crystal & space group & case & functional & remark & result & experiment \\
\hline
monoclinic RhRu & C2 & pressure: 4 GPa & r²SCAN & - & average DOS within approximately ±0.2 eV of the Fermi level 0.905 states/eV per atom & - \\
orthorhombic Hf4C3N & Cmmm & +3% [100] uniaxial strain & LDA (VWN) & - & average DOS within approximately ±0.2 eV of the Fermi level 0.175 states/eV per atom & - \\
cubic CdAs & Fm-3m & - & PBE & - & average DOS within approximately ±0.2 eV of the Fermi level 0.576 states/eV per atom; average Fermi velocity 8.808 10⁵ m/s; modulus of rigidity (Hill average) 15.69 GPa; isotropic Young's modulus in the Voigt–Reuss–Hill (VRH) scheme 43.39 GPa; ΔE relative to Pbca 196.1 meV per atom & - \\
monoclinic NiPdTi2Si4 & Pm & pressure: 1.5 GPa & PBEsol & - & average DOS within approximately ±0.2 eV of the Fermi level 0.447 states/eV per atom & - \\
trigonal SnInCuAu2 & P3m1 & - & revPBE & - & average DOS within approximately ±0.2 eV of the Fermi level 0.315 states/eV per atom & - \\
MoReSe3Te & P3m1 & at 6 GPa & LDA (VWN) & - & average DOS within approximately ±0.2 eV of the Fermi level 0.590 states/eV per atom; highest spin moment of any atom 0.000 Bohr magnetons & - \\
hexagonal CoCu & P-6m2 & - & WC & - & average DOS within approximately ±0.2 eV of the Fermi level 1.022 states/eV per atom; average Fermi velocity 3.205 10⁵ m/s; spin polarization near EF -67.56 %; highest spin moment of any atom 1.715 Bohr magnetons & - \\
trigonal Sn2CGe & P3m1 & - & PBE & - & average DOS within approximately ±0.2 eV of the Fermi level 0.379 states/eV per atom & - \\
rhombohedral PdNi & R-3m & - & LDA (VWN) & - & average DOS within approximately ±0.2 eV of the Fermi level 1.668 states/eV per atom; average Fermi velocity 2.859 10⁵ m/s; spin polarization near EF -73.19 %; highest spin moment of any atom 0.778 Bohr magnetons & - \\
orthorhombic WVN2 & Pmm2 & -1.6% [001] uniaxial strain & PBE & - & average DOS within approximately ±0.2 eV of the Fermi level 0.482 states/eV per atom; average Fermi velocity 3.895 10⁵ m/s; strain energy per atom 4.624 meV per atom; σ_uniaxial (tensile > 0) -9.534 GPa & - \\
rhombohedral MnNi & R-3m & - & PBE & - & average DOS within approximately ±0.2 eV of the Fermi level 1.734 states/eV per atom; average Fermi velocity 2.679 10⁵ m/s; spin polarization near EF 2.62 % & - \\
tetragonal SnMg2PF3 & P4/mmm & - & LDA & - & average DOS within approximately ±0.2 eV of the Fermi level 0.121 states/eV per atom & - \\
Fe3AuZn2 & P-3m1 & - & PBEsol & - & average DOS within approximately ±0.2 eV of the Fermi level 0.635 states/eV per atom; spin polarization near EF -43.31 %; highest spin moment of any atom 2.431 Bohr magnetons & - \\
trigonal Ga3N2Sb & P3m1 & +0.75% biaxial strain parallel to (0001) & r²SCAN+rVV10 & doubtful: the k-mesh, or the interpolation on it, may be too coarse & average DOS within approximately ±0.2 eV of the Fermi level 0.172 states/eV per atom & - \\
trigonal Ge2TaSbTe5 & P3m1 & - & LDA & - & average DOS within approximately ±0.2 eV of the Fermi level 0.603 states/eV per atom & - \\
B1 ScAs & - & - & BLYP & - & average DOS within approximately ±0.2 eV of the Fermi level 0.127 states/eV per atom; modulus of rigidity (Hill average) 51.30 GPa; isotropic Young's modulus in the Voigt–Reuss–Hill (VRH) scheme 126.3 GPa; C11 166.4 GPa; C12 34.27 GPa; C44 43.29 GPa & - \\
FeB-type ZrSi & - & +1.5% biaxial strain parallel to (010) & PBE & - & average DOS within approximately ±0.2 eV of the Fermi level 0.286 states/eV per atom; strain energy per atom 6.368 meV per atom; mean in-plane stress (negative in compression) 3.725 GPa & - \\
AgBi & Fm-3m & - & PBE & - & average DOS within approximately ±0.2 eV of the Fermi level 0.485 states/eV per atom; average Fermi velocity 11.62 10⁵ m/s & - \\
tetragonal Cu4LiPSb2 & P4/mmm & - & PBEsol & - & average DOS within approximately ±0.2 eV of the Fermi level 0.406 states/eV per atom & - \\
cubic CuSr2SbO6 & Fm-3m & +2% strain along the [001] axis, no transverse cell relaxation & PBEsol & - & average DOS within approximately ±0.2 eV of the Fermi level 0.348 states/eV per atom; highest spin moment of any atom 0.000 Bohr magnetons; strain energy per atom 2.110 meV per atom; σ_uniaxial (tensile > 0) 2.910 GPa & - \\
ZnCu2 & I4/mmm & - & r²SCAN & - & average DOS within approximately ±0.2 eV of the Fermi level 0.280 states/eV per atom; average Fermi velocity 11.46 10⁵ m/s & - \\
fcc Mo & - & - & PW91 & - & average DOS within approximately ±0.2 eV of the Fermi level 1.304 states/eV per atom; average Fermi velocity 5.302 10⁵ m/s & - \\
monoclinic PdPtGeSi & P21/m & +1% (100) biaxial strain, out-of-plane dimension fixed & PBE & - & average DOS within approximately ±0.2 eV of the Fermi level 0.289 states/eV per atom & - \\
BaCu3Ga4 & P4/mmm & +1.5% biaxial strain in the (001) plane & PW91 & - & average DOS within approximately ±0.2 eV of the Fermi level 0.453 states/eV per atom & - \\
VWGe2Si2 & P4/mmm & +1% biaxial strain in the (001) plane & optB86b-vdW & - & average DOS within approximately ±0.2 eV of the Fermi level 0.369 states/eV per atom; strain energy per atom 3.235 meV per atom; mean in-plane stress (negative in compression) 3.702 GPa & - \\
WN & P63mc & +3% biaxial strain in the (0001) plane, other dimensions held & r²SCAN & - & average DOS within approximately ±0.2 eV of the Fermi level 0.759 states/eV per atom; average Fermi velocity 3.599 10⁵ m/s; strain energy per atom 38.67 meV per atom; mean in-plane stress (negative in compression) 16.55 GPa & - \\
monoclinic WNbS4 & Cm & -4.5% strain along the [010] axis, no transverse cell relaxation & GFN1-xTB (tight binding) & - & average DOS within approximately ±0.2 eV of the Fermi level 0.622 states/eV per atom; strain energy per atom 18.07 meV per atom; σ_uniaxial (tensile > 0) -8.764 GPa & - \\
cubic FeZrSr2O6 & Fm-3m & - & r²SCAN & - & average DOS within approximately ±0.2 eV of the Fermi level 0.382 states/eV per atom; spin polarization near EF -99.98 %; highest spin moment of any atom 1.770 Bohr magnetons & - \\
cubic MnGe & P213 & - & SCAN & - & average DOS within approximately ±0.2 eV of the Fermi level 0.372 states/eV per atom; spin polarization near EF -29.81 %; highest spin moment of any atom 2.318 Bohr magnetons & ordered moment = 1.81 μB (B20, for Mn, neutron powder diffraction) \\
rhombohedral Pd3Cr & R-3m & lattice fixed to that of CrNi3 & PBE & - & average DOS within approximately ±0.2 eV of the Fermi level 0.893 states/eV per atom; average Fermi velocity 4.339 10⁵ m/s & - \\
rhombohedral Mn4PbSeTe4 & R3m & - & r²SCAN & - & average DOS within approximately ±0.2 eV of the Fermi level 0.148 states/eV per atom; spin polarization near EF -65.94 %; highest spin moment of any atom 4.490 Bohr magnetons & - \\
orthorhombic AlW3 & Immm & +3.6% strain along the [001] axis, no transverse cell relaxation & PBE & - & average DOS within approximately ±0.2 eV of the Fermi level 0.720 states/eV per atom; average Fermi velocity 3.755 10⁵ m/s; strain energy per atom 22.91 meV per atom; σ_uniaxial (tensile > 0) 12.32 GPa & - \\